Calculated properties

formula & symmetry & case & theory & remark & result & experiment \\
\hline
Pb2Sn8Se5Te5 & No. 8 & -0.8% biaxial strain in the (001) plane & r²SCAN & - & largest Se–ligand distance in the first coordination shell 3.478 angstrom; strain perpendicular to the (001) plane 0.784 % & - \\
Ba2Pd4PAs3 & No. 99 & -1% biaxial strain in the (110) plane & PET-OMat-S (machine-learned potential) & - & total energy per atom referenced to zero strain 1.049 meV/atom; average of the two in-plane principal stresses (tension taken as positive) -0.807 GPa & - \\
WMoTe4 & No. 187 & +3% biaxial strain in the (0001) plane, other dimensions held & rev-vdW-DF2 & - & average electron effective mass 0.74 m_0 & - \\
GaSb (gallium antimonide) & No. 186 & on the lattice of InSb & PBE & - & compression modulus 16 GPa & unstrained GaSb (zincblende, F-43m): bulk modulus 57 GPa \\
WMoS2Se2 & P3m1 & -1.2% biaxial strain in the (0001) plane & PBE+D3(BJ) & - & cell parameter a 3.176 angstrom; cell parameter along the c axis 24.94 angstrom; ρ_calc 7.649 g cm⁻³; mean nearest-neighbor separation 2.451 angstrom; d_min(Mo–first shell) 2.397 angstrom; largest Mo–ligand distance in the first coordination shell 2.517 angstrom & - \\
Na6CdBr8 & No. 225 & on the lattice of Na6CdCl8 & PBE+D3 & doubtful & harmonic mean of the directional hole effective masses 1.614 m_0 & - \\
Ba2TaZrO6 & No. 123 & - & PBEsol & - & density of states within about 0.2 eV of the Fermi energy 0.187 states/eV per atom & - \\
MnTe & Cmc21 & - & vdW-DF2 & - & maximum atom-resolved spin moment 4.206 Bohr magnetons & MnTe (NiAs type, P63/mmc): ordered moment 5 μB (for Mn) \\
Sn2HfTiO6 & No. 38 & -1.2% uniaxial strain along [001] & PBEsol & - & average electron effective mass 0.95 m_0 & - \\
Ag2HfMoO6 & R-3 & - & PBEsol & - & average electron effective mass 0.47 m_0 & - \\
TiWNi3Al3 & No. 160 & - & PBEsol & - & E_form -0.32 eV/atom & - \\
Sr2HfZrO6 & No. 38 & - & PBE & - & ρ_calc 6.238 g cm⁻³; mean nearest-neighbor separation 2.185 angstrom; cell parameter a 8.308 angstrom; cell parameter along the b axis 5.872 angstrom; cell parameter along the c axis 5.904 angstrom; mean bond length between the Zr site and its 4 nearest neighbours 2.070 angstrom & - \\
Co3Cu3Sb2 & No. 115 & - & MACE-MPA-0 (machine-learned potential) & without LO-TO splitting & highest phonon wavenumber at q = 0 (without LO–TO splitting) 199 cm⁻¹ & - \\
CuSbS2O8 & No. 6 & - & HSE06 & doubtful: the step to a band edge, which was taken from another method's bands, may not hold here & calculated direct band gap 1.711 eV & - \\
MoAg & No. 129 & - & PBEsol & - & density of states within about 0.2 eV of the Fermi energy 0.756 states/eV per atom; average vF 4.056 10⁵ m/s & - \\
MoSSe & No. 187 & -1.6% biaxial strain in the (0001) plane & MACE-MPA-0+D3(BJ) (machine-learned potential) & - & total energy per atom referenced to zero strain 8.946 meV/atom; average of the two in-plane principal stresses (tension taken as positive) -4.868 GPa & - \\
Cd4SSe2Te & No. 6 & - & PET-OMat-S+D3(BJ) (machine-learned potential) & - & E_form -0.52 eV/atom & - \\
tetragonal silicon disulfide & No. 122 & +0.8% biaxial strain in the (001) plane & HSE06@PBE & - & calculated direct band gap 4.459 eV & - \\
tetragonal La2CoO4 & I4/mmm & +1% biaxial strain in the (110) plane & MACE-MPA-0 (machine-learned potential) & - & total energy per atom referenced to zero strain 1.777 meV/atom; average of the two in-plane principal stresses (tension taken as positive) 2.046 GPa & - \\
ScIrSb & No. 189 & - & LDA & - & density of states within about 0.2 eV of the Fermi energy 0.577 states/eV per atom & - \\
TiRh2CuAl8 & No. 65 & +1.5% uniaxial strain along [001] & PBE & - & volume per atom 18.0 Å3/atom & - \\
eitelite Na2MgC2O6 & - & at 2.5 GPa & PET-MAD-S 1.6 (machine-learned potential) & - & volume per atom 10.0 Å3/atom & Na2MgC2O6 (R-3) at ambient pressure: volume 10.52 Å³/atom (diffraction) \\
TiNiSi4 & No. 166 & - & PBE & - & density of states within about 0.2 eV of the Fermi energy 0.361 states/eV per atom & - \\
Ga2SeS & No. 186 & -0.75% biaxial strain in the (0001) plane & PBE+D3(BJ) & - & cell parameter a 3.652 angstrom; cell parameter along the c axis 15.74 angstrom; ρ_calc 4.575 g cm⁻³; mean nearest-neighbor separation 2.402 angstrom; d_min(Se–first shell) 2.442 angstrom; largest Se–ligand distance in the first coordination shell 2.442 angstrom & - \\
Ag2CoSi2O6 & Fdd2 & - & PBE+U & - & volume per atom 14.1 Å3/atom & - \\
MgV2O6 (magnesium metavanadate) & No. 12 & at 2 GPa & mBJ & doubtful & average electron effective mass 1.70 m_0 & - \\
V4InC3 & No. 194 & - & PBE & - & density of states within about 0.4 eV of the Fermi energy 0.476 states/eV per atom & - \\
galena (PbS) & Fm-3m & - & PW91 & - & volume per atom 26.9 Å3/atom & volume 25.98 Å³/atom (200 K, diffraction) \\
ScVBr6 & No. 162 & +2% uniaxial strain along [1-100] & optB88-vdW & - & magnetic moment per atom 0.25 μ_B/atom & - \\
CdHgS2 & No. 160 & - & PBE & - & compression modulus 52 GPa & - \\
HfGeO4 (hafnium germanate) & No. 65 & +2% biaxial strain in the (001) plane, other dimensions held & LDA & - & mean nearest-neighbor separation 1.951 angstrom; d_min(O–first shell) 1.920 angstrom; largest O–ligand distance in the first coordination shell 2.118 angstrom & - \\
Mn6ZnGeC2 & No. 123 & - & r²SCAN & doubtful: it includes the strain energy of another functional's geometry & E_form 0.04 eV/atom & - \\